First-principles data

| formula | symmetry | system | functional | remark | result | experiment |
|---|---|---|---|---|---|---|
| SrLa2SnO6 | R-3 | on the lattice of CaLa2SnO6 | GW (G0W0 from HSE06) | - | calculated band gap 6.35 eV | - |
| monoclinic AgCu6Ni | P2/m, #10 | at 2.5 GPa | HSEsol+SOC | - | calculated band gap 0.00 eV | - |
| monoclinic Cd2Ge3O8 | C2/m, #12 | ε_[100] = +2.4%, uniaxial | CHGNet 0.3.0 (machine-learned potential) | - | volume 12.0 Å³/atom | - |
| rhombohedral AlCu2InO4 | R-3m, #166 | - | DFT (r2SCAN) | - | shear modulus (Hill average) 52.15 GPa; Young's modulus (Hill average) 140.9 GPa; elastic constant C11 210.8 GPa; elastic constant C12 92.28 GPa; elastic constant C13 110.0 GPa | - |
| trigonal BeNa2P2Pb | P3m1, #156 | under biaxial strain of -1% in the (0001) plane | DFT (PBEsol) | - | volume 21.2 Å³/atom | - |
| C6H16Al2Cl4N2 | P-1 | - | r2SCAN+D3(BJ) | - | mean electron effective mass 1.00 m_e | - |
| brownmillerite In2O5Sr2 | Ima2, #46 | under uniaxial strain of -1.5% in the [010] direction, other dimensions fixed | DFT (r2SCAN) | doubtful | hole mass (harmonic mean over directions) 0.730 m_e | - |
| rhombohedral Al2O6PbZr | R32, #155 | - | DFT (r2SCAN) | - | formation energy -2.85 eV/atom | - |
| cubic Ne | Fm-3m, #225 | - | r2SCAN+D3(BJ) | doubtful: two programs disagree under rVV10 | hole mass (harmonic mean over directions) 5.437 m_e | - |
| Al4GaNP4 | Imm2 | -2% uniaxial strain along [001] | DFT (PBEsol) | - | calculated band gap 0.48 eV | - |
| rhombohedral AgI6In2Y | R3, #146 | - | SevenNet-l3i5 (machine-learned potential) | without LO-TO splitting | highest zone-center phonon frequency 142 cm-1 | - |
| tetragonal AuCaIn3 | I4mm, #107 | - | DFT (r2SCAN) | - | volume 25.2 Å³/atom | - |
| orthorhombic Al4Cu2NiPt | Fmm2, #42 | - | r2SCAN+rVV10 | - | density of states within about 0.4 eV of the Fermi level 0.230 states/eV per atom; energy relative to the P4/mmm order -11.89 meV/atom | - |
| orthorhombic Ca2O4Pt | Cmmm, #65 | at 6 GPa | vdW-DF2 | - | mean electron effective mass 1.07 m_e | - |
| LiZn2GaS4 | I-42m | -2.4% biaxial strain in the (100) plane | DFT (r2SCAN) | - | energy relative to the unstrained cell 6.307 meV/atom; mean in-plane stress, positive in tension -2.178 GPa | - |
| cubic IrLiSiTi | F-43m, #216 | - | hybrid DFT (HSE06) | - | calculated band gap 1.85 eV | - |
| Sn2VS4Te2 | Cm | - | PBEsol+DMFT | - | largest lasting moment of a d shell in the paramagnet 0.603 μB; largest instantaneous moment of a d shell 1.882 μB; mass enhancement of the quasiparticles 1.380 | - |
| hexagonal Ga2PdPtZr2 | P-6m2, #187 | - | SevenNet-l3i5 (machine-learned potential) | - | shear modulus (Hill average) 28.19 GPa; Young's modulus (Hill average) 79.05 GPa; elastic constant C11 223.3 GPa; elastic constant C12 154.1 GPa; elastic constant C13 105.6 GPa; elastic constant C33 128.6 GPa | - |
| hexagonal H3KPt | P63/mmc, #194 | in the KPdH3 lattice | hybrid DFT (HSE06) | doubtful | density of states within about 0.2 eV of the Fermi level 0.070 states/eV per atom | - |
| tetragonal CsH8Pd2Rb3 | P-4, #81 | at 4 GPa | MACE-MPA-0 (machine-learned potential) | - | volume 18.8 Å³/atom | - |
| tetragonal GeTaY | I4/mmm, #139 | - | DFT (PBEsol) | - | formation energy -0.63 eV/atom | - |
| tetragonal Ge2LaMnPt | I-4m2, #119 | under biaxial strain of -1% in the (001) plane | hybrid DFT (HSE06) | - | density of states within about 0.4 eV of the Fermi level 0.251 states/eV per atom; largest spin moment on one atom 4.147 μB | - |
| tetragonal Al2Pd5Yb | I4/mmm, #139 | - | hybrid DFT (HSE06) | doubtful: it includes the strain energy of another functional's geometry | formation energy -0.97 eV/atom | - |
| tetragonal BiMn2Pd12Sb | I4/mmm, #139 | ISPIN = 1 | DFT (r2SCAN) | - | lattice constant a 5.578 Å; lattice constant c 15.79 Å; density 11.61 g/cm³; mean distance to the nearest neighbour 2.703 Å | - |
| Be2SnGePAs3 | P1 | at 0.5 GPa | DFT (PBEsol) | - | volume 20.1 Å³/atom | - |
| orthorhombic GeO8Sn3 | Pmmm, #47 | under biaxial strain of +0.5% in the (010) plane | DFT (PBEsol) | - | hole mass (harmonic mean over directions) 1.544 m_e; energy relative to the unstrained cell 0.729 meV/atom; mean in-plane stress, positive in tension 2.428 GPa | - |
| trigonal NbS3Se5Sn3 | P3m1, #156 | at 1 GPa | HSE06+D3(BJ) | - | calculated band gap 0.00 eV | - |
| CrB-type ScSi | - | at 4 GPa | DFT (PBEsol) | - | density of states within about 0.2 eV of the Fermi level 0.510 states/eV per atom; mean Fermi velocity 4.356 10⁵ m/s | - |
| monoclinic C6H20Cl2N2O10 | C2/c, #15 | at 1.5 GPa | PBE0-1/3 | - | calculated smallest direct gap 9.554 eV | - |
| orthorhombic LaLuMgO4 | Aem2, #39 | at 2 GPa | DFT (PBEsol) | - | mean electron effective mass 1.20 m_e | - |
| rhombohedral COS | R3m, #160 | at 3 GPa | r2SCAN+D3(BJ) | without LO-TO splitting | highest zone-center phonon frequency 2049 cm-1 | COS (R3m): highest zone-centre phonon 2004 cm⁻¹ (film, 65 K, infrared transmission at normal incidence) |
| trigonal BaSi2 | P-3m1, #164 | - | N12-SX | - | density of states within about 0.2 eV of the Fermi level 0.221 states/eV per atom; mean Fermi velocity 6.857 10⁵ m/s | - |